Simulation summary

r2SCAN+rVV10 predicts that CoZn2Sn (P42/mnm) has a volume of 16.7 Å³ per atom.
r2SCAN+rVV10 gives RbCaScS3 (P21/m) a volume of 23.9 Å³ per atom.
r2SCAN predicts that CaBi2TeSe3 (Pm) has a volume of 30.5 Å³ per atom.
r2SCAN predicts that Mg2Al4ZrSiN8 (P1) has a volume of 11.3 Å³ per atom.
r2SCAN+rVV10 predicts that ZrMoO5 (P21/c) has a volume of 12.7 Å³ per atom.
r2SCAN+rVV10 predicts that LaScC2 (P2/m) has a volume of 18.4 Å³ per atom.
r2SCAN gives Co4CuC4 (P-3m1) a volume of 9.4 Å³ per atom.
r2SCAN gives CoGaGe2 (Cmcm) a volume of 16.5 Å³ per atom.
r2SCAN+U gives Cu2NiCl6 (C2/m) a volume of 22.4 Å³ per atom.
r2SCAN+rVV10 predicts that Au2RuSe3 (P21) has a volume of 21.1 Å³ per atom.
r2SCAN+rVV10 gives GaSb3O6 (P-3) a volume of 17.7 Å³ per atom.
r2SCAN predicts that CoNi2Cu2 (R-3m) has a volume of 10.9 Å³ per atom.
r2SCAN+rVV10 predicts that Sn5Te4 (C2) has a volume of 31.9 Å³ per atom.
r2SCAN gives Fe4N (P-4m2) a volume of 11.1 Å³ per atom. Experimentally, Fe4N (P-43m) has a volume of 10.89 Å³/atom (diffraction).
r2SCAN predicts that SrAgAuGe (Amm2) has a volume of 23.5 Å³ per atom.
r2SCAN predicts that ScOsO4 (I41md) has a volume of 11.4 Å³ per atom.
r2SCAN predicts that As2Se3 (C2/m) has a volume of 25.6 Å³ per atom. Experimentally, As2Se3 (C2/m) has a volume of 23.13 Å³/atom (diffraction).
r2SCAN gives Hf2FeAl3 (P63/mmc) a volume of 16.4 Å³ per atom.
r2SCAN gives Tb2Mn2O5 (Cm) a volume of 14.1 Å³ per atom.
r2SCAN+D4 gives Bi2PoTe2 (R-3m) a volume of 36.2 Å³ per atom.
r2SCAN gives Ca3Y2Sb4 (P212121) a volume of 30.0 Å³ per atom.
r2SCAN+rVV10 predicts that CoCu2GeAs3 (P4/nmm) has a volume of 16.4 Å³ per atom.
r2SCAN+rVV10 gives Ba2As (P21/c) a volume of 42.6 Å³ per atom. When Ba2As (I4/mmm) is measured, the volume is 38.07 Å³/atom (diffraction).
r2SCAN+D4 predicts that CoTe2 (P-3m1) has a volume of 22.6 Å³ per atom. In experiments on CoTe2 (Pnnm), the volume is 21.60 Å³/atom (diffraction).
r2SCAN+rVV10 predicts that Mg5P3 (R-3m) has a volume of 19.4 Å³ per atom.
r2SCAN+rVV10 predicts that Ni3Bi2S2 (Pmmn) has a volume of 17.9 Å³ per atom. As measured, Ni3Bi2S2 (C2/m) has a volume of 18.28 Å³/atom (diffraction).
r2SCAN+rVV10 predicts that Al2ZrS5 (P-3m1) has a volume of 21.0 Å³ per atom.
r2SCAN predicts that NiMoN2 (P63/mmc) has a volume of 9.4 Å³ per atom.
r2SCANh predicts that Pb3(AsO4)2 (C2/c) has a volume of 15.4 Å³ per atom. Measurements on Pb3(AsO4)2 (P21/c) find a volume of 15.04 Å³/atom (diffraction).
r2SCAN+rVV10 gives Si2CO6 (I41/amd) a volume of 13.4 Å³ per atom.
r2SCANh predicts that YMn2CmO3Te2 (C222) has a volume of 18.9 Å³ per atom.
r2SCAN+rVV10 gives LaNi2Au3Sb4 (R-3m) a volume of 22.9 Å³ per atom.